compound, space group, case, theory, remark, result, measured
Ba2SeH2, No. 164, at 2 GPa, DFT (PBEsol), -, lowest Γ-point phonon frequency excluding acoustic modes (imaginary reported as negative) 75.81 cm⁻¹; average high-frequency dielectric constant 4.786; long-wavelength refractive index n_∞ averaged over polarisation directions 2.188; optical birefringence (extraordinary minus ordinary) -0.006, -
cassiterite (tin(IV) oxide), -, -4.5% uniaxial strain along [110], DFT (r2SCAN), -, a-axis length 4.646 Å; cell length c 3.273 Å; D_calc 7.089 g cm⁻³; average distance from each atom to its closest neighbor 2.015 Å; shortest Sn–X distance (X in the first shell) 1.981 Å; distance from Sn to its farthest first-shell neighbor 2.091 Å, "unstrained SnO2 (rutile, P42/mnm): a = 4.736, c = 3.185 Å; unstrained SnO2 (tetragonal, P42/mnm): density 6950 kg/m³ (293 K)"
BaY3, P4/mmm, -, DFT (LDA), -, density of states within about 0.2 eV of the Fermi energy 1.842 states/eV per atom; ⟨v_F⟩ 2.297 10⁵ m/s, -
Sn7Si, R3m, +1.5% biaxial strain in the (11-20) plane, optB88-vdW, -, density of states within about 0.2 eV of the Fermi energy 0.093 states/eV per atom, -
chalcopyrite copper thiogallate, -, -3% uniaxial strain along [110], HISS+SOC, -, V/N 18.4 Å3/atom, unstrained CuGaS2 (I-42d): volume 18.75 Å³/atom (diffraction)
Hg2Br3I, No. 25, -, evGW0@r2SCAN, -, computed band gap 2.62 eV, -
CN, No. 58, -, DFT (LDA), -, lowest Γ-point phonon frequency excluding acoustic modes (imaginary reported as negative) 289.2 cm⁻¹; average high-frequency dielectric constant 5.205; long-wavelength refractive index n_∞ averaged over polarisation directions 2.281, "CN (Pbca): refractive index 1.462 (film, at 670 nm, 100 K, two-laser interferometry)"
Rb2HOCl, No. 11, -, r2SCAN+D3(BJ)-ATM, doubtful, hole conductivity effective mass (directional harmonic mean) 9.089 m0, -
PdNi4AlP, No. 123, -, vdW-DF3-opt1, -, density of states within about 0.2 eV of the Fermi energy 0.188 states/eV per atom, -
AgIn2PSe2, I-4m2, -, optPBE-vdW, -, computed band gap 0.00 eV, -
zinc tungsten oxide, No. 88, -, PET-OMat-S (machine-learned potential), -, V/N 11.7 Å3/atom, "ZnWO4 (P2/c): volume 11.07 Å³/atom (293 K, diffraction)"
BaCa2S3, No. 71, -, DFT (PBEsol), -, V/N 26.5 Å3/atom, -